When 1T-SnSe2 (P-3m1, No. 164) is calculated with optB88-vdW, the volume is 27.3 Å³ per atom. When it is measured, the volume is 25.74 Å³/atom (diffraction).
When Pb5S2Se2Te (I4mm) (I4mm order with 60% unlike pairs) is calculated with PET-OMAD-S (machine-learned potential), the volume is 28.6 Å³ per atom.
When rutile GeO2 (P42/mnm, No. 136) is calculated with DFT-PBEsol, the volume is 9.5 Å³ per atom. Experiment gives it a volume of 9.26 Å³/atom (diffraction).
We ran LAK on Cu2 O6 Sn1 W1 (R-3, No. 148) and found that its volume is 11.2 Å³ per atom.
When Hf1 Si4 Ta1 Ti2 (Pmmm, No. 47) is calculated with PET-MAD-S 1.6 (machine-learned potential), the volume is 15.5 Å³ per atom.
When Cd1 Hg2 Se6 Zn3 (Cm, No. 8) is calculated with DFT-PBEsol, the volume is 25.4 Å³ per atom.
When Ba4OBr6 (P63mc) (-0.75% uniaxial strain along [0001]) is calculated with DFT-PBE, the volume is 35.0 Å³ per atom.
When ordered Zr0.75Ti0.25N (Pmmm, No. 47) (+0.8% biaxial strain in the (010) plane) is calculated with PET-OMAD-S (machine-learned potential), the volume is 11.4 Å³ per atom.
When ordered Cs0.5Rb0.5PbCl3 (P4/mmm, No. 123) is calculated with DFT-PBEsol, the volume is 35.4 Å³ per atom.
When ordered Cd0.5Zn0.5O (P3m1, No. 156) (-1% biaxial strain in the (0001) plane) is calculated with SevenNet-l3i5 (machine-learned potential), the volume is 14.5 Å³ per atom.
When SnSi4C5 (R3m) (-1.5% uniaxial strain along [11-20]) is calculated with GFN1-xTB (tight binding), the volume is 11.6 Å³ per atom.
We ran rev-vdW-DF2 on Cu2 O4 Sn1 Zn1 (P4mm, No. 99) (at 3 GPa) and found that its volume is 12.7 Å³ per atom.
When Ga2PAs (P3m1) is calculated with DFT-PBE, the volume is 22.4 Å³ per atom.
When InGaN2 (P3m1) is calculated with GFN1-xTB (tight binding), the volume is 15.0 Å³ per atom.
We ran SevenNet-l3i5+D3(BJ) (machine-learned potential) on ordered Na0.75Li0.25Cl0.75I0.25 (R3m, No. 160) (-1% biaxial strain in the (0001) plane) and found that its volume is 22.6 Å³ per atom.
When Al1 Li1 O6 Sn2 (R3, No. 146) (-1.2% biaxial strain in the (0001) plane) is calculated with DFT-PBEsol, the volume is 10.4 Å³ per atom.
When ordered Sc0.8Al0.1In0.1N (P-1, No. 2) is calculated with DFT-PBE, the volume is 11.4 Å³ per atom.
We ran DFT-PBE on Li1 Mg2 (P63/mmc, No. 194) (+2% uniaxial strain along [0001]) and found that its volume is 22.1 Å³ per atom.
We ran PBE+U on Co1 Li2 O10 V3 (Pm, No. 6) and found that its volume is 12.8 Å³ per atom.
When ordered LiCa0.5Sr0.5H3 (P4/mmm, No. 123) is calculated with DFT-PBEsol, the volume is 9.9 Å³ per atom.
When ordered Mg0.5Zn0.5O (P3m1, No. 156) (+3% biaxial strain in the (0001) plane) is calculated with DFT-PBEsol, the volume is 12.3 Å³ per atom.
When Nb1 Si2 Ti1 (Fm-3m, No. 225) is calculated with r2SCAN+rVV10, the volume is 15.2 Å³ per atom.
When Mo1 Ru1 (P-6m2, No. 187) is calculated with vdW-DF-cx, the volume is 14.3 Å³ per atom.
When In1 Na3 S2 (Pmmm, No. 47) is calculated with DFT-PBEsol, the volume is 27.3 Å³ per atom.
When γ-CuBr (F-43m) is calculated with PET-OMAD-S (machine-learned potential), the volume is 21.8 Å³ per atom. Experiment gives it a volume of 23.09 Å³/atom (diffraction).
When ordered Hf0.75Ti0.25O2 (P4/mmm, No. 123) is calculated with PET-MAD-S 1.6 (machine-learned potential), the volume is 10.4 Å³ per atom.
We ran MACE-MPA-0 (machine-learned potential) on elpasolite K2NaCrF6 and found that its volume is 15.3 Å³ per atom. As measured, K2NaCrF6 (Fm-3m) has a volume of 14.17 Å³/atom (293 K, diffraction).
We ran PBE+U on Ba4 Co1 O8 Ta1 (Cmmm, No. 65) and found that its volume is 16.1 Å³ per atom.
When O5 Ta1 V1 (P21/m, No. 11) (-1% biaxial strain in the (100) plane) is calculated with DFT-PBE, the volume is 13.1 Å³ per atom. In experiments on unstrained O5 Ta1 V1 (Pnma), the volume is 16.19 Å³/atom (diffraction).
We ran PET-OMat-S (machine-learned potential) on KTaO3 (Pm-3m) (-3% uniaxial strain along [111]) and found that its volume is 12.9 Å³ per atom. When unstrained KTaO3 (Pm-3m) is measured, the volume is 12.69 Å³/atom (298 K, diffraction).
We ran rigid-ion Morse (force field) on ordered Ca0.5Sr0.5ZrO3 (Amm2, No. 38) and found that its volume is 14.3 Å³ per atom.
When BaPI (Cc) (+1.6% biaxial strain in the (010) plane) is calculated with DFT-PBE, the volume is 37.3 Å³ per atom.